Ba3Ge2N2 (space group P21/m); r²SCAN+rVV10; average volume per atom 26 Å³ per atom; vs measured: volume 25.83 Å³/atom (diffraction)
AcTe2 (actinium telluride) (space group P4/nmm); r²SCAN+rVV10, for the best-conducting or the mean polarisation; energy of the first plasmon for the polarisation of highest conductivity or averaged over polarisations 1.97 eV
Li2AgGe2 (lithium silver germanide) (space group I41/amd); PBEsol with the coupling to phonons; electronic heat capacity coefficient γel 3.01 mJ/(mol K²)
CsH2O4P (space group P21); r²SCAN+rVV10; average volume per atom 14 Å³ per atom; vs measured: volume 14.64 Å³/atom (diffraction)
Rb2HgO2 (rubidium mercury oxide) (space group I4/mmm); r2SCAN; formation energy from the elements -1.1 eV atom⁻¹
intermetallic BaPbSn2 (space group P4/mmm); r2SCAN; solar absorptivity of a planar surface 21 %; plasmonic FOM (−Re ε/Im ε) at 532 nm 1.50; reflectance at 532 nm 78 %; daylight transmittance at a film thickness of 10 nm 22 %; reflectance difference between polarizations at 532 nm 1 points
Ba2WO5 (barium tungsten oxide) (space group Pnma); r2SCAN; average volume per atom 15 Å³ per atom
SrAuH (space group P4/nmm); HSE06; formation energy from the elements -0.6 eV atom⁻¹
KBe2P2 (potassium beryllium phosphide) (space group I4/mmm), element: K; PBEsol, harmonic; DFT-PBEsol per-axis ⟨u²⟩^(1/2) of K at T = 298 K 0.131 Å
Ge2HSi (space group P-1); r²SCAN+rVV10; theoretical density 4.02 g cm⁻³; E_coh per atom 3.79 eV atom⁻¹
Br3ClZn (space group Pmma); r2SCAN; r2SCAN electronic dielectric constant 3.79
Sc2TcAu (space group P4/mmm); r2SCAN; phonon-limited resistivity along the most conductive direction at 300 K 9.74 μΩ cm; electrical resistivity anisotropy ratio (max/min) 1.81; ρph(77 K) from Ziman's formula with r2SCAN 2.17 μΩ cm; r2SCAN relative temperature coefficient of the electron-phonon resistivity, d(ln ρ)/dT, at 300 K 0.364 % per K; Drude relaxation time at 300 K (r2SCAN) 18.6 fs; r2SCAN plasma frequency 4.35 eV
Cs2Ti2O5 (space group P-43m); HSE06; calculated minimum direct band gap 5.25 eV
Ir4Zn3Ge (iridium zinc germanide) (space group Im-3m); PBEsol; PBEsol orientation-averaged coefficient of linear thermal expansion α at 300 K in the full quasiharmonic approximation 10.6 ppm/K; fraction of the positive expansion contribution compensated by NTE modes (mode Grüneisen parameter γi < 0) at 300 K, calculated with PBEsol 0.0 %
LuBiO4 (lutetium bismuth oxide) (space group Cmmm), temperature: 300; Boltzmann equation in PET-MAD, on a structure that the potential relaxed and DFT didn't; relative weight of the Wigner coherence term in κ_lat at 300 K (BTE with an ML interatomic potential) 1 %; fraction of the scattering of heat-carrying phonons arising from four-phonon (4ph) processes at 300 K in a Boltzmann transport calculation with a machine learning interatomic potential (MLIP) 7 %; phonon MFP at 50% of cumulative κL at 300 K from the Boltzmann transport equation with an MLIP 49.8 nm
AgBiO2 (silver bismuth oxide) (space group R-3m); r2SCAN; net magnetic moment μ 0.0 μB/atom
1T-CoTe2; r²SCAN+rVV10; net magnetic moment μ 0.0 μB/atom
Bi2MgI2 (bismuth magnesium iodide) (space group R-3m); r²SCAN+rVV10; theoretical density 6.40 g cm⁻³; E_compound − E_competing phases 35 meV per atom; E_coh per atom 2.66 eV atom⁻¹; DOS at EF 0.07 per eV per atom
CdF3Tl fluoroperovskite (space group Pm-3m); derived from a calculation of effective masses (r²SCAN on HSE06's structure, without spin-orbit coupling); average effective mass m* of the heavier carrier relative to that of the lighter carrier, calculated with r²SCAN 1.77
GeMnTe2 (space group Pm); r²SCAN+rVV10; hole effective mass in the heaviest direction 0.25 m_e; energy separation between the highest and second-highest valence bands at the VBM k-point 1.20 eV; minimum interband spacing to the next-higher band over near-edge electron states 0.07 eV; minimum splitting between the top two valence bands near the VBM 0.98 eV
F2O (space group Pnma); HSE06; calculated VBM–CBM gap 5.5 eV
AsF6Sb (space group Fdd2); PBEsol; average volume per atom 17 Å³ per atom
CLi2O2Ti2 (space group R-3m); r²SCAN+rVV10; average volume per atom 9 Å³ per atom
CsHSe (space group P4/nmm); r2SCAN; average volume per atom 30 Å³ per atom